Computed values

Within HSE06, Ge2STe (space group Pmn21) is found to have a calculated Eg of 0.80 eV.

RbScO2 (space group P63/mmc) (at 3 GPa) was studied in PBEsol (remark: without LO-TO splitting), where its highest optical phonon frequency at Γ equals 598 cm⁻¹.

CaSnS₂ (space group P4/mmm) (+3% (001) biaxial strain) was studied in SevenNet-0 (machine-learned potential), where its mean atomic volume equals 25.4 Å^3/atom.

CaPbTe₂ (space group P4/mmm) was studied in MS-PBEl, where its formation energy per atom equals -1.05 eV/atom.

Ti₅VCN₅ (space group P3m1) was studied in r²SCAN+D3(BJ)-ATM, where its formation energy per atom equals -1.73 eV/atom.

Within HSE06, chalcopyrite ZnGeSb₂ (space group I-42d) (-1.5% (001) biaxial strain) is found to have a calculated minimum direct band gap of 0.549 eV, a strain energy of 3.655 meV/atom and a mean biaxial stress (tension positive) of -1.337 GPa.

Within r2SCAN, ordered Sn₀.₂₅Si₀.₃₇₅Ge₀.₃₇₅ (space group Pm) is found to have a formation energy per atom of 0.12 eV/atom.

Within HSE06, YTiSi (space group P4/nmm) (remark: without LO-TO splitting) is found to have a highest optical phonon frequency at Γ of 304 cm⁻¹.

ordered In₀.₇₅Ga₀.₂₅Bi (space group P-43m) was studied in PET-MAD-S 1.6 (machine-learned potential) (remark: metallic, and in good metals electrons carry most of the heat; the lattice part leaves out scattering by electrons, so may be too high), where its isotropic average of the lattice thermal conductivity tensor at room temperature equals 8.064 W m⁻¹ K⁻¹ and its orientation-averaged phonon thermal conductivity at room temperature for isotopically pure material equals 8.072 W m⁻¹ K⁻¹.

Experimentally, ZnGa2Se4 (alloy, I-42m) has a highest zone-centre phonon of 265.3 cm⁻¹ (Raman). zinc gallium selenide (ZnGa₂Se₄) (space group P-42m) was studied in PBEsol (remark: without LO-TO splitting), where its highest optical phonon frequency at Γ equals 268 cm⁻¹.

CaIr₂SiP (space group I4mm) was studied in optB88-vdW, where its mean atomic volume equals 16.7 Å^3/atom.

Within r²SCAN+D3(BJ)+SOC, RbZnGaBr₆ (space group P312) is found to have a calculated minimum direct band gap of 2.932 eV.

Rb2ZrCl2I4 (space group C2/m) (+1% biaxial strain in the (001) plane) was studied in PET-OMAD-S (machine-learned potential), where its strain energy equals 0.593 meV/atom and its mean biaxial stress (tension positive) equals 0.242 GPa.

Within LDA, CdSc₃N (space group Pm-3m) is found to have a mean atomic volume of 16.7 Å^3/atom.

CdHg₂S₂Se (space group R3m) was studied in PET-OMAD-S (machine-learned potential), where its G_Hill equals 13.65 GPa, its modulus of elasticity (Hill average) equals 37.83 GPa, its C11 equals 76.48 GPa, its C12 equals 48.98 GPa, its C13 equals 40.25 GPa and its C33 equals 84.97 GPa.

Within SevenNet-0 (machine-learned potential), CdAl₄P₄Te (space group R3m) (ε_[11-20] = -2%, uniaxial) (remark: without LO-TO splitting) is found to have a highest optical phonon frequency at Γ of 410 cm⁻¹.

Sr₂NaO₂Br (space group R-3m) was studied in M08-HX, where its calculated Eg equals 5.20 eV.

ordered CuAl₀.₅In₀.₅W₂O₈ (space group C2) was studied in HSEsol, where its longitudinal wave velocity of the polycrystalline aggregate equals 5.202 km s⁻¹, its polycrystalline transverse sound velocity equals 2.668 km s⁻¹ and its elastic Debye temperature θD equals 401.0 K.

InAl3PSb3 (space group R3m) was studied in HSE06, where its mean atomic volume equals 28.2 Å^3/atom.

Within PBEsol, BaAlAu2Ga (space group I-4m2) is found to have a mean atomic volume of 22.3 Å^3/atom.

Within LDA, Ta₂Nb₃VAsP₅ (space group Cm) (remark: doubtful: it includes the strain energy of another functional's geometry) is found to have a formation energy per atom of -0.97 eV/atom.

Sr2MgO2ClBr (space group I4mm) was studied in r2SCAN, where its D_calc equals 4.303 g/cm3, its ⟨dNN⟩ equals 2.427 Å, its lattice constant a equals 4.087 Å, its c-axis length equals 16.03 Å and its average of the 4 shortest interatomic distances from the Mg site equals 2.044 Å.

Within PBEsol, ordered In₀.₅Ga₀.₅BN₂ (space group I-42m) is found to have a polycrystalline transverse sound velocity of 4.832 km s⁻¹ and an elastic Debye temperature θD of 764.8 K.

Mg2Pd3Sn2 (space group R3m) was studied in OFR2, where its near-Fermi-level density of states (DOS, window half-width ≈ 0.2 eV) equals 0.384 states/eV per atom.

CsSnF₂Br (space group Cm) (ε_[010] = -1.5%, uniaxial) was studied in PBEsol, where its frequency of the lowest Γ-point optical mode (negative values denote imaginary frequencies) equals 46.98 cm⁻¹, its mean electronic dielectric constant ε∞ equals 3.305 and its n_avg (long-wavelength limit, mean over directions) equals 1.818.

Within HSE06, yttrium dialuminide (YAl₂) (space group P6/mmm) is found to have a frequency of the lowest Γ-point optical mode (negative values denote imaginary frequencies) of 157.7 cm⁻¹.

AlZr₃ (space group P-6m2) (cell parameters taken from MgZr₃) was studied in LDA, where its near-Fermi-level density of states (DOS, window half-width ≈ 0.2 eV) equals 1.399 states/eV per atom and its Fermi-surface average of vF equals 2.372 10⁵ m/s.

Within PBEsol, MgCuZn₂ (space group P4/mmm) is found to have a compression modulus of 81 GPa.

Within r2SCAN, SrAl (space group Pm-3m) is found to have a direction-averaged Drude plasma frequency of 5.477 eV and a (ρλ)_avg over directions of 13.61 10⁻¹⁶ Ω m².

ordered Al₀.₂₅In₀.₇₅P₀.₅As₀.₂₅Sb₀.₂₅ (space group P1) (ε_[010] = +2%, uniaxial) was studied in HSE06, where its mean atomic volume equals 27.2 Å^3/atom.

NbAl (space group Fd-3m) was studied in LDA, where its mean atomic volume equals 16.0 Å^3/atom.

GeHf₂Te₃ (space group P-3m1) was studied in HLE17, where its calculated Eg equals 0.00 eV.